DFT results

Crystal & Space group & System & measured & Method & Remark & net magnetization [μB/atom] \\
\hline
Ti2FeAlO6 & Pmm2, No. 25 & - & - & rev-vdW-DF2 & - & 0.55 \\
β-FeB & - & +2% (001) biaxial strain & unstrained FeB (FeB type, Pnma): saturation moment per atom = 0.56 μB (bulk magnetic measurements) & revPBE & - & 0.63 \\
γ′-Fe4C & - & - & - & WC & - & 1.62 \\
MnNiO2 & I41/amd, No. 141 & - & - & AM05 & - & 1.49 \\
MnCl2 & Fm-3m, No. 225 & - & - & rSCAN & not the ground state & 1.67 \\
GdVO4 & I41/amd, No. 141 & -1% (110) biaxial strain & - & LAK & - & 1.17 \\
double perovskite Ba2CoWO6 & - & under biaxial strain of +1.5% in the (001) plane, other dimensions fixed & unstrained Ba2CoWO6 (Fm-3m): saturation moment per atom = 0.21 μB (in a saturating field, 1.6 K, pulsed-field magnetization) & r²SCAN+rVV10 & - & 0.30 \\
CoNiGe2 & Pmm2 & - & - & r²SCAN & - & 0.15 \\
GeCrTe3 & R-3, No. 148 & - & saturation moment per atom = 0.6 μB (layered van der Waals honeycomb, single crystal, 2 K, isothermal magnetization) & PBE+D3(BJ) & - & 0.60 \\
Sr2HfFeO6 & Fm-3m, No. 225 & +0.8% (001) biaxial strain & - & GGA-PBEsol & - & 0.20 \\
MnTe & I-4m2 & at 6 GPa & - & HSE & - & 0.00 \\
CoNi2WO6 & R3 & - & - & HSE03 & - & 0.30 \\
MnCoPdNi & Pmmm, No. 47 & - & - & r²SCAN & - & 1.68 \\
bcc Ni & - & - & Ni (bcc, Im-3m): saturation moment per atom = 0.52 μB (film, grown on GaAs(100), thickness up to 3.5 nm) & GGA-PBE & - & 0.59 \\
GdIr2Si & Pnma, No. 62 & - & - & PBE+U & - & 1.75 \\
Cr2Rh2O7 & Fd-3m, No. 227 & - & - & PBE+U & - & 0.36 \\
HfZrCo6B & P4mm & - & - & WC & - & 0.29 \\
OsFeNi6 & C2/m, No. 12 & +3% (001) biaxial strain & - & GGA-PBE & - & 0.61 \\
VOTe & Pmn21, No. 31 & - & - & GGA-PBEsol & - & 0.51 \\
MnPtCuNi5 & Pmmm, No. 47 & - & - & GGA-PBEsol & - & 0.71 \\
NiAs-type CrTe & P63/mmc & +0.75% shear strain between [11-20] and [0001] & unstrained CrTe (P63/mmc): saturation moment per atom = 1.25 μB & GGA-PBEsol & - & 1.91 \\
NbVSe5 & Cm, No. 8 & - & - & GGA-PBEsol & - & 0.11 \\
BaFe2ZrO6 & P4/mmm, No. 123 & - & - & r²SCAN & - & 0.79 \\
Ti2Si3C3Sn2 & R3m, No. 160 & - & - & DFT-LDA & - & 0.05 \\
Cu2Zn3O5 & R3m, No. 160 & - & - & GGA-PBE & - & 0.06 \\
La2MnAlSe6 & P4/mmm, No. 123 & - & - & r²SCAN & - & 0.40 \\
W2MoReSe8 & P3m1, No. 156 & -1.5% (10-10) biaxial strain & - & PBE+D3(BJ) & - & 0.00 \\
Ni2OS & R-3m & - & - & GGA-PBE & - & 0.00 \\
Na2Li4Cr2O7 & C2, No. 5 & - & - & PBE+U & - & 0.27 \\
Fe2Pt2PdNi3 & Pmm2 & - & - & r²SCAN & - & 1.28 \\
Ni4N & Pm-3m, No. 221 & +0.5% (110) biaxial strain & - & GGA-PBE & - & 0.36 \\
Cs2HfTiBr6 & P-3m1, No. 164 & - & - & BLYP & - & 0.20 \\